beta-TaNO; DD-PBE0; computed Eg 2.95 eV; vs experiment: band gap 2.37 eV (powder, optical)
LaAu2ZnGe (P4/nmm); GGA-PBEsol; ΔEf -0.62 eV/atom
Sc6CuGa2 (P-62m); r²SCAN; average volume per atom 20.8 Å^3/atom
Sc5Sb4S (I4/m); GGA-PBEsol; average volume per atom 22.9 Å^3/atom
AlGeTaO6 (P4_2nm), +3% strain along [001], no Poisson relaxation; r²SCAN; computed Eg 2.38 eV
TiNiZn4Cd2 (P4/mmm); MACE-MPA-0 (machine-learned potential) (remark: doubtful: it relaxed to a cell whose proportions differ from the given one's by over 8%); incompressibility 91 GPa
Cu2ZnTiS2Se2 (Fmm2); PBEsol+DMFT; long-time d-shell moment in the paramagnet (maximum over sites) 0.037 μ_B; largest equal-time local magnetic moment of any d shell 1.484 μ_B
La3BiSe2 (P-3m1), P = 0.5 GPa; r²SCAN; N(E) within ~0.2 eV of EF 0.477 states/eV per atom